crystal & space group & functional & result & measured \\
\hline
orthorhombic perovskite BaCeO$_{3}$ & Pnma & HSE & calculated least direct gap 4.18 eV; density 6.39 g/cm³; energy above competing phases -39 meV/atom & band gap 4.1 eV (optical absorption), density 6.355 g/cm³ (perovskite type, X-ray cell volume) \\
BaLaO$_{6}$V$_{2}$ & P4/nmm & HSE & calculated least direct gap 2.07 eV; density 6.53 g/cm³; energy above competing phases 25 meV/atom & - \\
As$_{2}$MgSi & Pna2$_{1}$ & r²SCAN+rVV10 & calculated least direct gap 1.95 eV & As2MgSi (I-42d): optical gap 1.83 eV (at an unstated temperature) \\
FK & Fm$\bar{3}$m & r²SCAN0 & calculated least direct gap 9.49 eV; density 2.60 g/cm³; energy above competing phases -636 meV/atom & band gap 10.7 eV (rocksalt), density 2.48 g/cm³ (NaCl type, 293 K) \\
YGa3O6 & P63/mmc & r²SCAN & calculated least direct gap 2.57 eV & - \\
As$_{2}$CaCu$_{2}$Mg & P$\bar{3}$m1 & HSE & calculated least direct gap 0.87 eV & - \\
AuRuF7 & P21/m & HSE06+D3 & calculated least direct gap 2.12 eV; density 4.98 g/cm³ & - \\
RbAu & Fm-3m & HSE & calculated least direct gap 2.65 eV; calculated band gap with spin-orbit coupling 2.60 eV & - \\